formula	symmetry	case	method	result	experiment
SnGe$_{2}$SiSe$_{7}$S	P1	-	PET-OMat-S (machine-learned potential)	transverse speed of sound in a polycrystal 1.536 km/s; elastic Debye temperature 162.8 K	-
Al$_{3}$Pd$_{2}$Hf$_{3}$	P$\bar{6}$2m	-	HSE12s	calculated band gap 0.00 eV	-
In$_{2}$Zn$_{2}$Mg$_{2}$Sr	R$\bar{3}$m	(11$\bar{2}$0) surface plane, slab thickness = 6.9 Å	DFT (r2SCAN)	work function 3.79 eV	-
K2HgSnSe4	I-42m	-	DFT (PBEsol)	volume 27.9 Å³/atom	volume 28.27 Å³/atom (diffraction)